Simulation summary

## CaTiSiO5 in C2/c
LDA results
volume: 11.1 A^3/atom
measured: volume = 12.44 Å³/atom (diffraction)

## BaCaHf2O6 in Pm
PET-MAD-S 1.6 (machine-learned potential) results
volume: 14.2 A^3/atom

## In2GaN3 (indium gallium nitride) in I-4m2
PBEsol results
volume: 14.0 A^3/atom

## LiCaMg2 in P4/mmm
MACE-MPA-0 (machine-learned potential) results
volume: 25.7 A^3/atom

## KBiO2 (potassium bismuth oxide) in R-3m
PBE results
volume: 17.9 A^3/atom
measured: KBiO2 (C2/c): volume = 18.92 Å³/atom (diffraction)

## ZrGe2SiO8 in Immm
r2SCAN results
volume: 9.8 A^3/atom

## Zr2AlN MAX phase
MACE-MPA-0 (machine-learned potential) results
volume: 16.5 A^3/atom

## ScGa3O6 in Cm, +3% biaxial strain in the (001) plane
PBEsol results
volume: 11.6 A^3/atom

## ReFeAs (rhenium iron arsenide) in P-62m
MACE-MPA-0 (machine-learned potential) results
volume: 13.4 A^3/atom

## Ti4AlCN4 in R3m
PW91 results
volume: 9.6 A^3/atom

## B20 iron monosilicide, +1.6% uniaxial strain along [111]
r2SCAN results
volume: 10.8 A^3/atom

## Hf4ZrC5 in R-3m
PET-OMAD-S (machine-learned potential) results
volume: 12.3 A^3/atom

## zinc blende gallium monophosphide in F-43m
AM05 results
volume: 20.5 A^3/atom
measured: volume = 20.24 Å³/atom (diffraction)

## ThB6 (thorium hexaboride) in Pm-3m, -0.8% biaxial strain in the (001) plane
MACE-MPA-0 (machine-learned potential) results
volume: 9.8 A^3/atom
measured: unstrained ThB6 (Pm-3m): volume = 9.80 Å³/atom (diffraction)

## Si5CGe4 in I-4m2, +1% biaxial strain in the (001) plane
GFN1-xTB (tight binding) results
volume: 20.3 A^3/atom

## CoFe in C2/m, +4.5% uniaxial strain along [010]
SevenNet-0 (machine-learned potential) results
volume: 11.6 A^3/atom
measured: unstrained CoFe (Pm-3m): volume = 11.66 Å³/atom (diffraction)

## intermetallic NbCu2 in P6422, at 3 GPa
PET-MAD-S 1.6 (machine-learned potential) results
volume: 13.9 A^3/atom

## hexagonal cadmium monosulfide, +1% biaxial strain in the (10-10) plane
PBEsol results
volume: 25.0 A^3/atom
measured: unstrained CdS (P63mc): volume = 25.12 Å³/atom (diffraction)

## KLiNb2O6 in R32
PBEsol results
volume: 11.9 A^3/atom

## KCu4S3 (potassium copper sulfide) in P4/mmm
r2SCAN results
volume: 17.3 A^3/atom

## hcp Rh in P63/mmc
LDA results
volume: 13.3 A^3/atom
measured: Rh (Fm-3m): volume = 13.75 Å³/atom (diffraction)

## BaSrZr2O6 (barium strontium zirconium oxide) in Amm2, -2.4% uniaxial strain along [001]
r2SCAN results
volume: 14.4 A^3/atom

## portlandite CaH2O2
PBE+D3(BJ) results
volume: 10.6 A^3/atom
measured: volume = 10.96 Å³/atom (diffraction)

## PbZnTe2 in P3m1
PBE results
volume: 37.5 A^3/atom